DFT results

When In4GaN5 (R-3m) is calculated with r²SCAN+D3(BJ) (remark: doubtful), the harmonic average of the effective mass of holes over crystal directions is 0.612 m0. When ordered Cd$_{0.25}$Zn$_{0.75}$O (Amm2) (same cell size and shape as MgZn$_3$O$_4$) is calculated with M08-SO, the calculated electronic band gap is 4.56 eV. When Cd0.25Zn0.75O (alloy, P63mc) is measured, the band gap is 2.46 eV (film, near-band-edge luminescence). We ran GGA-PBEsol on Ba$_2$Au (P$\bar{3}$m1) and found that its elastic stiffness constant C$_{13}$ is 7.60 GPa, its elastic stiffness constant C$_{33}$ is 17.22 GPa, its elastic stiffness constant C$_{44}$ is 4.69 GPa, its isotropic Poisson ratio (VRH) is 0.298, its v$_L$ (polycrystal) is 1.969 km/s and its transverse acoustic velocity v$_T$ in polycrystalline form is 1.056 km/s. When ordered CdS$_{0.25}$Se$_{0.75}$ (R3m) (biaxial ε$_∥$ = -1%, (0001) plane) is calculated with Stillinger-Weber (force field), the lowest optical phonon frequency at Γ (imaginary shown as negative) is 51.73 cm^-1. We ran r²SCAN on W$_2$Rh$_2$CuAl$_3$ (P4mm) and found that its mean density of states in a window of roughly ±0.2 eV centred on E$_F$ is 0.486 states/eV per atom. We ran r²SCAN on BaZnGa (P6$_3$/mmc) (same cell size and shape as SrZnGa) and found that its mean density of states in a window of roughly ±0.2 eV centred on E$_F$ is 1.053 states/eV per atom, its Drude plasma energy ħω_p averaged over directions is 3.244 eV, its intraband plasma energy for polarisation parallel to the basal plane is 3.112 eV, its ħω_p,c is 3.492 eV, its ρ × λ (directional average) is 15.51 10⁻¹⁶ Ω m² and its in-plane ρ$_0$ × λ (⊥ c) is 18.80 10⁻¹⁶ Ω m². When InBiTa$_2$O$_8$ (P$\bar{1}$) (biaxial ε$_∥$ = +0.8%, (001) plane) is calculated with GGA-PBEsol, the strain energy per atom is 1.206 meV per atom and the average of the two in-plane principal stresses (tension taken as positive) is 1.881 GPa. When V$_2$In (I4/mmm) is calculated with GGA-PBEsol, the elastic stiffness constant C$_{13}$ is 94.33 GPa, the elastic stiffness constant C$_{33}$ is 216.8 GPa, the elastic stiffness constant C$_{44}$ is 111.3 GPa, the Drude plasma energy ħω_p averaged over directions is 4.074 eV, the intraband plasma energy for polarisation parallel to the basal plane is 4.762 eV and the ρ × λ (directional average) is 12.11 10⁻¹⁶ Ω m². When HgPbZn$_3$S$_3$Te$_2$ (Cm) is calculated with r²SCAN (remark: without LO-TO splitting), the highest Γ-point phonon frequency is 318 cm^-1. When Ti$_3$Pd (Pm$\bar{3}$n) is calculated with BEEF-vdW, the ΔE$_f$ is -0.30 eV atom⁻¹. We ran GGA-PBEsol on BaPdTe$_2$ (I$\bar{4}$m2) and found that its ΔE$_f$ is -0.99 eV atom⁻¹. We ran BEEF-vdW on vanadium phosphide (VP) (I4$_1$md) and found that its lowest optical phonon frequency at Γ (imaginary shown as negative) is 222.9 cm^-1.